Al2PtPd in P4/mmm was studied in DFT (PBEsol), where its D(E) averaged from about 0.2 eV below to about 0.2 eV above E_F equals 0.332 states/eV per atom, its mean Fermi velocity ⟨v_F⟩ equals 9.272 10⁵ m/s, its Voigt–Reuss–Hill shear modulus equals 44.10 GPa, its Young's modulus E in the Hill approximation equals 122.6 GPa, its C11 equals 202.3 GPa and its C12 equals 180.2 GPa.

Within DFT (PBEsol), Ge2HfNi2 in #139 is found to have a minimum optical phonon frequency ω_min at the Γ point (imaginary modes negative) of 102.2 1/cm, a basal-plane ρ_e-ph at 300 K of 24.46 μΩ cm, a ρ_ph(300 K) along c of 13.19 μΩ cm, a λ of 0.391 and a 300 K electron mean free path of 6.112 nm.

Within DFT (r2SCAN), As2Cs2Cu3K in #166 is found to have a volume of 29.5 Å³ per atom.

Within DFT (r2SCAN), Ba2Br3H3O3Sr in #146 (remark: doubtful: differences from other cells or methods may come from unequal k-meshes, smearings or other settings) is found to have a static k value of 8.8.

Within r²SCAN+rVV10, Br5CaClMn in #1 is found to have a calculated band gap of 0.73 eV.

Within hybrid DFT (HSE06), As2In7P2Sb3 in #160 is found to have a formation energy of -0.25 eV/atom.

Within DFT (PBEsol), Ge2PdPt5Si in #38 is found to have a minimum optical phonon frequency ω_min at the Γ point (imaginary modes negative) of 52.38 1/cm, a λ of 0.314 and a 300 K electron mean free path of 9.214 nm.

Within DFT (r2SCAN), Sr3PbTe4 in P4/mmm is found to have a lattice constant a of 4.710 angstrom, a cell length c of 13.36 angstrom, a volumetric mass density of 5.493 g/cc and a ⟨d_NN⟩ of 3.317 angstrom.

Within hybrid DFT (HSE06), CsLi2Bi in Pmmn is found to have a calculated band gap of 0.87 eV.

Within optB88-vdW, PbSe4Zn3 in #215 is found to have a volume of 27.7 Å³ per atom.

Within DFT (PBEsol), Ru (under uniaxial strain of +2% in the [1-100] direction) is found to have a volume of 13.5 Å³ per atom. Experimentally, unstrained Ru (P63/mmc) has a volume of 13.55 Å³/atom (diffraction).

Au2MgSn in #6 was studied in revTPSS, where its D(E) averaged from about 0.2 eV below to about 0.2 eV above E_F equals 0.334 states/eV per atom and its mean Fermi velocity ⟨v_F⟩ equals 8.738 10⁵ m/s.